Simulation summary

compound; symmetry; case; observed; theory; calculated band gap [eV]
AuAlS2; R-3m; (11-20) surface, 12.3 Å film; -; DFT-PBEsol; 1.64
(112̄0) Mo₂Ru₃Ni surface; P6̄m2, hexagonal; 8.2 Å slab; -; hybrid DFT (HSE06); 0.00
SrCuO₄; P1̄, triclinic; -; -; EV93; 1.03
(100) SrTiN₂ surface; P4/nmm, tetragonal; 17.3 Å slab; bulk SrTiN2 (P4/nmm): band gap = 1.63 eV (polycrystal, optical absorption edge); HSE12+SOC; 2.65